compound  symmetry  functional  ε_∞  real part of the refractive index  birefringence  sub-bandgap reflectance  electronic part of the polarisability (α_el) [Å³ per formula unit]  experiment
LiFeSe₄O₁₀  Pnc2, No. 30  DFT-HSE06  3.90  1.97  0.059  0.107  24.7  -
bismuth magnesium scandium oxide BiMg₂ScO₆  R3, No. 146  DFT-HSE06  4.06  2.01  0.025  0.113  13.9  -
51R-SiC  R3m, No. 160  DFT-HSE06  6.45  2.54  0.038  0.189  3.18  SiC (3C, F-43m): electronic permittivity 6.52 (index squared extrapolated to zero photon energy, refractive index extrapolation); SiC (6-layer polytype, P63mc): size of the birefringence 0.043 (at 589 nm, Thibault's sodium-light value); SiC (moissanite, P63mc): refractive index 2.69 (single crystal)
BaSr₃Ca₂Mo₂O₁₂  R3m, No. 160  DFT-HSE06  4.07  2.02  0.011  0.114  34.4  -